* tetragonal CrLaAsS (space group P4/nmm), neutral La monovacancy, 32-atom host supercell: r2SCAN electronic DOS in a window of about ±0.4 eV centered on the Fermi energy 0.360 states/eV per atom, total magnetization of the cell 0.001 μB, highest spin magnetic moment among all atomic sites 3.150 μB
* Ca4CTeI2 (space group C2/m): PBE computed direct band gap 1.016 eV
* rhombohedral CrCl$_3$ (space group R-3): vdW-DF-cx mean atomic volume 21.6 Å³/atom; vs measured: CrCl3 (P3212): volume = 22.60 Å³/atom (diffraction)
* trigonal Sn$_3$N$_4$ (space group P31c), neutral N monovacancy (site 1 of 4), 28-atom host supercell: PBEsol (remark: doubtful) total magnetization of the cell 0.155 μB, highest spin magnetic moment among all atomic sites 0.028 μB
* tetragonal TiHfSr$_2$O$_6$ (space group I4/m), neutral Ti monovacancy, 40-atom simulation cell, with respect to the elemental phases: r2SCAN E$_{form}$ 17.22 eV
* monoclinic Zn$_2$HgCdS$_4$ (space group Pm): PBEsol+D3 electron band mass 0.10 mₑ
* tetragonal ZnCd$_4$Se$_5$ (space group I-4m2): SevenNet-0 (machine-learned potential) bulk elastic modulus 47 GPa
* tetragonal CaO (space group I4/mmm), neutral interstitial Li atom, 32-atom supercell at +3% equibiaxial strain parallel to (001), O-rich growth conditions: vdW-DF-C09 (remark: doubtful: it includes the strain energy of another functional's geometry) E$_{form}$ 2.49 eV
* rhombohedral Ti$_4$TaC$_5$ (space group R-3m): PET-MAD-S 1.6 (machine-learned potential) bulk elastic modulus 242 GPa
* rhombohedral SnMg$_2$SiO$_6$ (space group R3), B atom occupying a Si lattice site, 1 out of 4: r2SCAN total magnetization of the cell 1 μB, highest spin magnetic moment among all atomic sites 0.231 μB
* hexagonal Hg(11-20) slab (space group P6/mmm), 5.6-Å-thick slab: PBE specific surface energy 0.08 J/m²
* rhombohedral ZnMgGe$_2$O$_6$ (space group R3), neutral Ge monovacancy (site 1 of 2), 40-atom simulation cell, with respect to the elemental phases: PBE E$_{form}$ 9.88 eV
* monoclinic AlIn$_2$Cu$_3$O$_6$(100) slab (space group C2/m), 21.4-Å-thick slab: PBE specific surface energy 1.59 J/m²
* trigonal GeSi$_2$C$_2$Sn (space group P3m1): PBE mean atomic volume 15.8 Å³/atom
* monoclinic Na$_4$SiGeS$_6$ (space group Cm): PBEsol+D3(BJ) electron band mass 1.40 mₑ
* tetragonal CuO(101) slab (space group P4$_2$/mmc), 5.0-Å-thick slab: r2SCAN electronic DOS in a window of about ±0.2 eV centered on the Fermi energy 0.584 states/eV per atom
* trigonal GaInS$_2$ (space group P-3m1), sheet, 3 ML: r2SCAN+D3(BJ) cleaving energy 0.27 J/m²
* trigonal AlGaPSb (space group P3m1): LDA computed VBM–CBM gap 0.00 eV
* monoclinic Al$_3$CuTi$_2$ (space group Cm): EAM (force field) G$_{VRH}$ 32.84 GPa, Young's modulus (Voigt–Reuss–Hill average) 86.13 GPa, Poisson's ratio (Voigt–Reuss–Hill average) 0.311, v$_L$ (polycrystal) 5.417 km s⁻¹, polycrystalline transverse sound velocity 2.835 km s⁻¹, Debye temperature (elastic) 372.6 K
* Co2NiSi6 (space group P-3m1), (11-20) surface, 5.7 Å film: PBE electronic DOS in a window of about ±0.2 eV centered on the Fermi energy 0.528 states/eV per atom
* Cd6Te5Se (space group P31m), (10-10) surface, 13.9 Å film: SCAN (remark: doubtful: it includes the strain energy of another functional's geometry) specific surface energy 0.24 J/m²
* HfTiC (space group R3m), P substituting for C, under +0.5% of biaxial strain in the (0001) plane, 14.3% P: PBE electronic DOS in a window of about ±0.4 eV centered on the Fermi energy 0.629 states/eV per atom
* monoclinic SnTaS$_2$Se$_2$ (space group Pm), Cl atom occupying a S lattice site (next to 2 Sn and 1 Ta), 1 out of 8: PBE+D3(BJ) electronic DOS in a window of about ±0.4 eV centered on the Fermi energy 0.315 states/eV per atom
* rhombohedral GeSi$_3$(11-20) slab (space group R3m), hydrogen-terminated film, 3.9 Å thick: PW91 VBM depth below vacuum 5.11 eV
* orthorhombic tridymite (SiO$_2$) (space group C222$_1$): PBEsol cell parameter a 4.999 Å, cell length b 8.876 Å, length of lattice vector c 8.315 Å; vs measured: a = 5.034, b = 8.755, c = 8.212 Å (diffraction, on the paper's own axes)
* hexagonal PdSe(11-20) slab (space group P6$_3$/mmc), 5.7-Å-thick slab: PBE computed VBM–CBM gap 0.00 eV; vs measured: PdSe (B34, P42/m): band gap = 0.2 eV (polycrystal, thermal gap, n-type)
* tetragonal B$_2$AsSb (space group P-4m2): PBEsol mean atomic volume 15.7 Å³/atom
* hexagonal AlInO$_3$ (space group P6$_3$/mmc), F atom occupying an O lattice site (4-fold site), 1 out of 18: PBEsol computed largest energy gap near the Fermi level 2.022 eV, computed E$_{LUMO}$ − E$_{HOMO}$ 0.000 eV
* rhombohedral AlSc$_3$N$_4$ (space group R-3m): PBEsol (remark: doubtful: the gap is so narrow that the bands may be crossed or inverted) computed VBM–CBM gap 0.14 eV
* InBi (space group P63/mmc), (11-20) surface, 6.5 Å film: PBE average nearest-neighbor distance 3.001 Å, slab thickness between the outermost nuclei 4.942 Å, shortest interatomic distance 2.957 Å
* GaS (space group R-3m), sheet, 3 layers: LDA computed direct band gap 1.653 eV; vs measured: GaS (3-layer polytype, R-3m): band gap = 2.55 eV (film, room-temperature photoluminescence)
* rhombohedral CdCaF$_4$(11-20) slab (space group R-3m), 7.6-Å-thick slab: PBE VBM depth below vacuum 6.96 eV